First-principles data

Q: What does PBE give for TlTaCl<sub>6</sub> (space group C2/c)?
A: The density is 3.68 g cm⁻³, the energy above the convex hull of competing phases is -41 meV atom⁻¹ and the cohesive energy is 3.70 eV/atom.

Task: estimate the r2SCAN result for Ti6PtGe (space group F4132).
Answer: density 7.23 g cm⁻³, cohesive energy 5.30 eV/atom and total density of states (TDOS) at E<sub>F</sub> 0.934 per eV per atom

Q: What does r2SCAN give for Fe<sub>4</sub>(OH)<sub>3</sub>Br<sub>5</sub> (space group P1)?
A: The formation enthalpy is -0.92 eV/atom.

Task: estimate the r2SCAN+U result for Li7Mn2O9 (space group Cm).
Answer: cell volume per atom 8.1 Å³ per atom

Q: What does r2SCAN give for Ba2LaIrO6 (space group R-3)?
A: The highest magnetic moment on any atom is 0.87 Bohr magnetons, the magnetization is 0.15 T, the Fermi-level spin polarization magnitude is 100 % and the min(E<sub>non</sub>-FM) − E<sub>FM</sub> is 23 meV per magnetic atom.

Task: estimate the r2SCAN result for Rh<sub>5</sub>PtB<sub>2</sub> (space group Pmn2<sub>1</sub>).
Answer: density 12.51 g cm⁻³, energy above the convex hull of competing phases 33 meV atom⁻¹, cohesive energy 5.87 eV/atom and total density of states (TDOS) at E<sub>F</sub> 1.01 per eV per atom

Task: estimate the HSE06 result for As<sub>2</sub>SeS<sub>2</sub> (space group P2<sub>1</sub>/c).
Answer: calculated band gap E<sub>g</sub> 2.47 eV
Measurements on As2SeS2 (amorphous) find an optical gap of 1.79 eV (298 K, glass; edge at 15% transmission, 0.178 cm thick (absorption about 8 cm-1), optical transmission).

Q: What does PBE give for Ca<sub>2</sub>IrH<sub>5</sub> (space group P4/nmm)?
A: The magnetic moment per atom is 0.00 μB/atom.

Q: What does r2SCAN+U give for Li<sub>5</sub>V<sub>3</sub>Te<sub>7</sub>O<sub>30</sub> (space group P1)?
A: The formation enthalpy is -1.59 eV/atom.

Q: What does HSE06 give for MgHfP₂ (space group R3̄m)?
A: The magnetic moment per atom is 0.00 μB/atom.

Task: estimate the HSEsol result for InOCl (space group R-3m).
Answer: formation enthalpy -1.48 eV/atom

Q: What does r2SCAN+U give for FePaO<sub>4</sub> (space group I4<sub>1</sub>md)?
A: The magnetic moment per atom is 0.00 μB/atom.

Task: estimate the r2SCAN+rVV10 result for Li<sub>2</sub>SeCl<sub>6</sub> (space group P4<sub>2</sub>/mnm).
Answer: cell volume per atom 21.4 Å³ per atom

Q: What does r2SCAN+U give for Ba8Mn13Pd3O40 (space group P-1) (remark: the magnetic order is undecided)?
A: The highest magnetic moment on any atom is 2.69 Bohr magnetons, the magnetization is 0.21 T and the min(E<sub>non</sub>-FM) − E<sub>FM</sub> is -52 meV per magnetic atom.

Q: What does PBE give for BaGd<sub>2</sub>O<sub>4</sub> (space group Cmcm)?
A: The magnetic moment per atom is 0.00 μB/atom.

Task: estimate the r2SCAN result for Y<sub>12</sub>Ni<sub>5</sub>Si<sub>2</sub> (space group Imm2).
Answer: magnetic moment per atom 0.03 μB/atom

Task: estimate the r2SCAN+rVV10 result for Sr2CrOsO6 (space group R-3).
Answer: highest magnetic moment on any atom 2.20 Bohr magnetons, magnetization 0.00 T and min(E<sub>non</sub>-FM) − E<sub>FM</sub> -282 meV per magnetic atom
In experiments on it, the ordered moment is 2.03 μB (for Cr, give or take 0.3, at 2 K, by neutron diffraction, on a powder) and the saturation moment per atom is 0.022 μB (polycrystal, 4.5 K, vibrating-sample magnetometry up to 35 T).

Q: What does r2SCAN give for CaGd2TlN (space group P4/mmm)?
A: The highest magnetic moment on any atom is 7.01 Bohr magnetons, the magnetization is 0.00 T, the Fermi-level spin polarization magnitude is 0.0 % and the min(E<sub>non</sub>-FM) − E<sub>FM</sub> is -38 meV per magnetic atom.

Q: What does HSE06 give for Cs<sub>3</sub>Se<sub>2</sub>S (space group P-62m)?
A: The calculated smallest direct gap is 2.14 eV.

Task: estimate the r2SCAN result for D022 VNi<sub>3</sub> (space group I4/mmm).
Answer: Allen-Dynes logarithmic average frequency ω<sub>ln</sub> calculated with the r2SCAN functional 24.9 meV and r2SCAN product λ⟨ω²⟩ of EPC constant and mean square phonon frequency 138 meV²

Q: What does r2SCAN give for MnGe (space group P4/mmm)?
A: The density is 6.95 g cm⁻³, the cohesive energy is 3.58 eV/atom and the total density of states (TDOS) at E<sub>F</sub> is 0.555 per eV per atom.

Task: estimate the PBE result for NiHfTaO6 (space group P42nm).
Answer: magnetic moment per atom 0.11 μB/atom

Task: estimate the r2SCAN result for Na<sub>3</sub>Fe<sub>2</sub>O<sub>6</sub> (space group P1) (remark: the magnetic order is undecided).
Answer: magnetic moment per atom 0.09 μB/atom

Task: estimate the r2SCAN+rVV10 result for Sr<sub>2</sub>ScO<sub>3</sub>Cl (space group P4/nmm).
Answer: magnetic moment per atom 0.00 μB/atom

Q: What does r2SCAN give for ReNiOs (space group Ama2)?
A: The density is 18.47 g cm⁻³, the energy above the convex hull of competing phases is 4 meV atom⁻¹, the cohesive energy is 6.84 eV/atom and the total density of states (TDOS) at E<sub>F</sub> is 0.45 per eV per atom.

Task: estimate the HSE06 result for Zr<sub>3</sub>O<sub>4</sub>Te<sub>2</sub> (space group P4/nmm).
Answer: calculated band gap E<sub>g</sub> 1.37 eV

Task: estimate the r2SCAN result for Sr<sub>4</sub>Ni<sub>3</sub>O<sub>9</sub> (space group P-6).
Answer: magnetic moment per atom 0.00 μB/atom

Task: estimate the PBE result for Ce<sub>2</sub>Co<sub>3</sub>Si (space group P6<sub>3</sub>/mmc).
Answer: density 8.74 g cm⁻³, cohesive energy 5.22 eV/atom and total density of states (TDOS) at E<sub>F</sub> 0.90 per eV per atom

Q: What does r2SCAN+rVV10 give for BaCdTe<sub>2</sub> (space group I4/mcm)?
A: The magnetic moment per atom is 0.00 μB/atom.

Task: estimate the r2SCAN result for LaMnAsH (space group P4/nmm).
Answer: formation enthalpy -0.95 eV/atom

Q: What does r2SCAN+U give for LiMnRe<sub>3</sub>O<sub>12</sub> (space group P1)?
A: The density is 3.73 g cm⁻³.

Q: What does PBE give for Na<sub>4</sub>OBr<sub>2</sub> (space group I4/mmm)?
A: The bulk modulus K is 25 GPa.